According to hybrid DFT (HSE06), ZrGeO4 (P4/nbm) has a calculated smallest direct gap of 5.465 eV.
According to DFT (LDA), orthorhombic Al3P2As (#44) (+2.4% biaxial strain in the (001) plane) (remark: without LO-TO splitting) has a highest zone-center phonon of 424 cm-1.
At the PBE0@PBE level, rhombohedral Ge3Si3N8 (#146) (-4.5% biaxial strain in the (0001) plane) shows a calculated smallest direct gap of 5.724 eV.
According to DFT (PBE), cubic Fe4N (tetrairon nitride) (#215) has a magnetic moment of 1.7 μB/atom. In the lab, Fe4N (Pm-3m) shows a saturation moment per atom of 1.772 μB (powder, magnetization).
According to PBE+D3(BJ), trigonal Mo2SSe2Te (#156) (at 6 GPa) has a volume of 18 Å³/atom.
At the DFT (PBEsol) level, 3C-silicon carbide (#216) (-0.5% biaxial strain in the (111) plane) shows an energy relative to the unstrained cell of 0.991 meV/atom and a mean in-plane stress, positive in tension of -3.024 GPa.
According to revPBE, cubic IrZr intermetallic (#221) has a volume of 18 Å³/atom. As measured, it has a volume of 18.26 Å³/atom (diffraction).
According to GW (G0W0 from PBE), Na3SbSeS3 (R3m) has a calculated smallest direct gap of 3.238 eV.
According to DFT (r2SCAN), rock-salt NaBr (Fm-3m) (at 3 GPa) has a hole mass (harmonic mean over directions) of 0.928 m_e and a melting point of 1447 K. In the lab, NaBr (Fm-3m) at ambient pressure shows a melting point of 1020 K (CRC Handbook value).
At the GFN1-xTB (tight binding) level, orthorhombic cobalt iridium silicide Co3IrSi8 (#65) shows a volume of 14 Å³/atom.
According to DFT (PBEsol), orthorhombic cobalt nickel silicide Co4NiSi10 (#71) (-1.6% biaxial strain in the (001) plane) has a volume of 12 Å³/atom.
At the DFT (LDA) level, monoclinic tantalum niobium nitride Ta2NbN3 (#8) (-1.6% biaxial strain in the (001) plane) (remark: doubtful) shows a density of states within about 0.2 eV of the Fermi level of 0.059 states/eV per atom.